formula & space group & case & functional & result & experiment \\
\hline
α′-Ag3In & Pm-3m & - & r²SCAN & unit-cell parameter a 4.191 Å; volumetric mass density 9.891 g/cm^3; average distance from each atom to its closest neighbor 2.963 Å & a = 4.144 Å (diffraction) \\
NiCuAl2 & P4/mmm & (001)-plane biaxial strain: +2% & WC & DOS near EF (about ±0.2 eV) 0.245 states/eV per atom; mean Fermi speed 9.030 10⁵ m/s & - \\
NdAuAl & P-62m & at the lattice parameters of NdCuAl & r²SCAN & calculated energy band gap 0.0 eV & - \\
NaBa2PtO6 & P4/mmm & - & SevenNet-0 (machine-learned potential) & lowest q = 0 optical phonon frequency ν_opt (minus sign if imaginary) -48.90 cm⁻¹ & - \\
HgAt2 & I-42d & - & DFT-LDA & stiffness matrix element C13 12.13 GPa; stiffness matrix element C33 18.54 GPa; stiffness matrix element C44 9.49 GPa; Hill-averaged Poisson ratio 0.307; aggregate compressional wave velocity VP 1.665 km/s; isotropic aggregate VS 0.879 km/s & - \\
Ti6RhCu & I4/mmm & - & SCAN+rVV10 & DOS near EF (about ±0.2 eV) 0.945 states/eV per atom & - \\
BaLa3Te4 & Cmmm & - & PET-MAD-S 1.6 (machine-learned potential) & G_VRH 17.30 GPa; VRH-averaged elastic modulus E 46.34 GPa; Hill-averaged Poisson ratio 0.339; aggregate compressional wave velocity VP 3.390 km/s; isotropic aggregate VS 1.673 km/s; elastic Debye temperature θD 169.8 K & - \\
CoNi5 & P2/m & +1.5% biaxial strain in the (100) plane & SevenNet-l3i5 (machine-learned potential) & volume 11 Å^3/atom & - \\